Calculated properties

the study of adsorption in HSE06 (starting from r2SCAN's structures) predicts that the (10-10) Ti2AlN surface (space group P6_3/mmc, #194) has an Ead of H using HSE06 of -0.87 eV, an Ead of N using HSE06 of -1.88 eV and an E_ads(H) − E_ads(N) (HSE06) of 1.01 eV.

HSE06 gives NaGd2CuS4 (space group Cmcm, #63) a calculated smallest direct band-gap energy Eg,dir of 1.98 eV and a calculated electronic band gap Eg with SOC included of 1.88 eV.

r2SCAN+rVV10 gives kesterite Cu2ZnSnSe4 (space group I-4, #82) a V/N of 22.8 Å^3/atom. Experiment gives Cu2ZnSnSe4 (I-42m) a volume of 22.93 Å³/atom (diffraction).

r²SCAN gives the (20-1) Sc8Sb4Se3 surface (space group C2/m, #12) a specific surface energy of 0.55 J m⁻².

r2SCAN+rVV10 predicts that Ge5Te6 (space group R-3m, #166) has a magnetic moment per atom of 0.00 Bohr magnetons per atom.

r²SCAN gives Heusler Co2VSi an enthalpy of formation of -0.47 eV atom⁻¹.

r2SCAN+rVV10 predicts that the (110) KSH surface (space group P2_1/m, #11) has a specific surface energy of 0.20 J m⁻².

r²SCAN gives an isolated Bi solute atom in MnCo4Ge6 (space group I-42m, #121) a ΔH_sol(Bi) of 0.96 eV, a bismuth solution energy E_sol at saturation of 0.96 eV and a volume change per Bi solute atom of 10.6 Å3.

GGA-PBEsol gives the (103) SrAg2Au surface (space group I4/mmm, #139) an E_vac − EF of 3.08 eV.

r²SCAN predicts that the (01-18) Fe4CoIn2 surface (space group R-3m, #166) has an E_vac − EF of 4.19 eV.

r2SCAN+U predicts that VSiO3 (space group C2/c, #15) (face: (1 0 1)) has a weighted surface energy of the Wulff shape of 1.39 J m⁻², a Wulff area fraction of the main facet family of 35 %, an equilibrium crystal shape (ECS) flatness of 1.09, an equilibrium crystal shape (ECS) elongation of 1.377 and a 5 nm particle formation energy of -2.620 eV atom⁻¹.

r²SCAN gives ZnTi4N3 (space group P63/mmc) a theoretical density of 5.53 g/cm3, an energy above the convex hull of competing phases of 26 meV per atom, a cohesion energy of 5.86 eV atom⁻¹ and a density of states at the Fermi level of 0.53 per eV per atom.

r²SCAN predicts that the (100) Ti3Nb13 surface (space group Pm-3m, #221) has a specific surface energy of 2.20 J m⁻².

r²SCAN predicts that the (112) surface of SrIr2Al9 (space group I41/amd) has a specific surface energy of 1.04 J m⁻².

r2SCAN+rVV10 predicts that the (10-10) hcp Zn surface has a specific surface energy of 1.01 J m⁻². Experimentally, Zn (P63/mmc) has a mean surface energy of 0.83 J/m² (solid at melting point).

r2SCAN+rVV10 predicts that the (20-21) Nb2PtAl3 surface (space group P6_3/mmc, #194) has a specific surface energy of 2.45 J m⁻².

HSE06 gives Ba8BiRh7F40 (space group P-1, #2) a calculated electronic band gap Eg with SOC included of 3.12 eV.

r²SCAN gives GaAl(PO4)2 (space group P3_221, #154) an enthalpy of formation of -2.58 eV atom⁻¹.

r²SCAN predicts that the (201) Nd2Be2GeO7 surface (space group P-42_1m, #113) (remark: 4f levels left out) has an ionization energy of 6.05 eV.

r2SCAN+rVV10 predicts that the (212) surface of CaTlBi2 (space group P4/mmm) has an E_vac − EF of 3.74 eV.

r2SCAN+rVV10 predicts that the (11-1) surface of AsTeSe4 (space group C2/m) has a specific surface energy of 0.28 J m⁻².

r2SCAN+rVV10 predicts that Tl3AgTe2 (space group P2_1/c, #14) has a magnetic moment per atom of 0.00 Bohr magnetons per atom.

r²SCAN gives LaBN2 (space group R-3c) an enthalpy of formation of -1.55 eV atom⁻¹.

r²SCAN predicts that YNiC2 (space group Amm2) has an enthalpy of formation of -0.44 eV atom⁻¹.